First-principles data

[DFT-PBEsol] Ti2CuGa (space group I4/mmm): formation energy = -0.33 eV per atom
[DFT-PBEsol] fcc La (space group Fm-3m): bulk modulus = 26 GPa; vs experiment: bulk modulus 24.8 GPa (fcc)
[DFT-r2SCAN] CsAu3Te2 (space group P-3m1): hole mass (harmonic mean over directions) = 0.943 m_e
[DFT (LDA)] 3C-SiC (space group F-43m), +1% biaxial strain in the (110) plane: electron effective mass = 0.30 electron masses; vs experiment: unstrained SiC (zincblende, F-43m): electron mass 0.31 m_e
[DFT-PBE] D022 TaAl3: density of states within about 0.2 eV of the Fermi level = 0.155 states/eV per atom, mean Fermi velocity = 3.501 10⁵ m/s
[PET-OMAD-S (machine-learned potential)] CuIr (space group P4/mmm): bulk modulus = 234 GPa
[HSE06@PBE] wurtzite AlN (space group P63mc), at 10 GPa: computed band gap = 5.97 eV; vs experiment: AlN (wurtzite, P63mc) at ambient pressure: band gap 6.2 eV (300 K, direct)
[DFT-PBEsol] 2H-AlP: density = 2.354 g/cm³, mean distance to the nearest neighbour = 2.366 Å, lattice constant a = 3.860 Å, lattice constant c = 6.337 Å, mean distance from the Al site to its 4 nearest neighbours = 2.368 Å; vs experiment: AlP (cubic, F-43m): density 2.4 g/cm³ (300 K)
[PET-MAD-S 1.6 (machine-learned potential)] InAl2BN4 (space group P-42m), -2% uniaxial strain along [001]: energy relative to the unstrained cell = 2.726 meV/atom, uniaxial stress, positive in tension = -4.138 GPa
[PET-OMAD-S (machine-learned potential)] AlB3P4 (space group P-43m): volume = 13.7 Å³ per atom
[DFT (LDA)] rock-salt CsCl (remark: without LO-TO splitting): highest zone-center phonon = 115 cm⁻¹; vs experiment: CsCl (Pm-3m): highest zone-centre phonon 101 cm⁻¹ (film, far-infrared transmission)
[GFN1-xTB (tight binding)] zinc-blende GaAs, -3% biaxial strain in the (001) plane: volume = 23.3 Å³ per atom; vs experiment: unstrained GaAs (F-43m): volume 22.59 Å³/atom (diffraction)